Computed values

- monoclinic Am1 F7 K2 (space group C2/c): r²SCAN net magnetic moment μ 0.40 μB per atom
- trigonal Ba3 Mg1 O9 Re2 (space group P-3m1): r²SCAN net magnetic moment μ 0.00 μB per atom
- MgNiFe4O8 (space group R3m): r²SCAN+U net magnetic moment μ 0.86 μB per atom; vs measured: MgNiFe4O8 (alloy, Fd-3m): saturation moment per atom 0.2132 μB (nanostructure, 5 K, SQUID saturation magnetization)
- orthorhombic Co1 Ti6 Zn5 (space group Immm): r²SCAN net magnetic moment μ 0.00 μB per atom